Simulation summary

Formula; Symmetry; System; Functional; Result; experiment
MgHgO2; P3m1; -; DFT-PBE; cell volume per atom 15.0 Å³/atom; -
Ti3VSi8; C222; -; optB86b-vdW; cell volume per atom 13.7 Å³/atom; -
B2 TaRu; Pm-3m; -; DFT-PBE; "ρ 14.64 g/cm³; mean nearest-neighbor separation 2.749 Å; lattice parameter along the a axis 3.174 Å; average nearest-neighbor distance at the 8-coordinate Ta site 2.749 Å"; "a = 3.187 Å (diffraction); TaRu (L1_0, P4/mmm): density = 14.83 g/cm³"
GeSiO4; P-3m1; at 6 GPa; DFT-PBE; dilatation ΔV/V -4.285 %; -